[GGA-PBE] Al5P3As2, slab model of the (100) surface, ~8 Å slab cut parallel to {110} of the cubic parent structure, with Sb occupying the outermost As sites: calculated band gap = 1.2 eV
[HSE06] BiSb3SeTe5 (space group Cm, No. 8), 2D slab, 2-layer stack: conduction band minimum below the vacuum level = 4.3 eV
[MACE-MPA-0 (machine-learned potential)] Mg2GeSiN4 (space group Pc, No. 7): average volume per atom = 12 Å^3/atom
[rSCAN] gallium aluminum arsenide (Ga2AlAs3) (space group Imm2, No. 44), (100) face, slab thickness = 6.1 Å (remark: doubtful: it includes the strain energy of another functional's geometry): E_surf = 0.8 J m-2
[GGA-PBE] gallium nitride (GaN), (10-10) face, slab thickness = 5.5 Å: conduction band minimum below the vacuum level = 3.7 eV; vs expt.: electron affinity = 4.06 eV ((10-10) face, scanning tunnelling spectroscopy in vacuum)
[LDA] manganese boride (MnB2) (space group P6/mmm, No. 191), neutral boron self-interstitial, periodic cell with 24 atoms: electronic DOS in a window of about ±0.4 eV centered on the Fermi energy = 0.422 states/eV per atom, spin polarisation of the electronic states near the Fermi level = 0.54 %, total spin moment per cell = 1.091 μB, maximum atom-resolved spin moment = 1.939 μB
[GGA-PBE] Si9Ge3N16 (space group P1, No. 1), substitutional oxygen on the nitrogen site (site 3 of 16), substituted fraction x = 1/16 (remark: doubtful: it includes the strain energy of another functional's geometry): ΔE_sub = 0.8 eV
[GGA-PBE] SnSiGe2 (space group C2/m), (100) surface, 6.8 Å film, hydrogen-capped: nucleus-to-nucleus film thickness excluding hydrogen atoms = 4.332 angstrom, d_min (non-H atoms only) = 2.416 angstrom
[GGA-PBEsol] Sn3Se2Te (space group P-3m1), As substituting for Te, 1 in 4 (remark: doubtful: it includes the strain energy of another functional's geometry): ΔE_sub = 0.7 eV
[vdW-DF-cx] sodium mercury oxide (Na2HgO2) (space group I4/mmm, No. 139), (110) face, slab thickness = 4.9 Å: conduction band minimum below the vacuum level = 2.4 eV
[GGA-PBEsol] strontium cadmium fluoride (SrCdF4) (space group R-3m, No. 166), (11-20) face, slab thickness = 7.9 Å: E_surf = 0.5 J m-2
[r2SCAN+rVV10] MnFe2Pt4Ni5 intermetallic (space group P4mm, No. 99) (remark: doubtful: it includes the strain energy of another functional's geometry): heat of formation = -0.3 eV/atom
[GGA-PBEsol] zinc telluride (ZnTe), slab model of the (10-10) surface, thickness of about 11 Å, with substitution of the outermost Te by Se: conduction band minimum below the vacuum level = 3.9 eV
[LDA] Mo2NbReS8, sheet: conduction band minimum below the vacuum level = 4.5 eV
[GGA-PBE] AuTl2 intermetallic (space group I4/mcm, No. 140), (101) face, slab thickness = 11.4 Å: mean distance to the closest neighbouring atom = 2.970 angstrom, slab thickness d between the centres of the outermost atoms = 10.09 angstrom, shortest interatomic distance = 2.863 angstrom
[GGA-PBEsol] SnGeO4 (space group Cmmm, No. 65), (100) face, slab thickness = 9.7 Å: valence band maximum below the vacuum level = 7.8 eV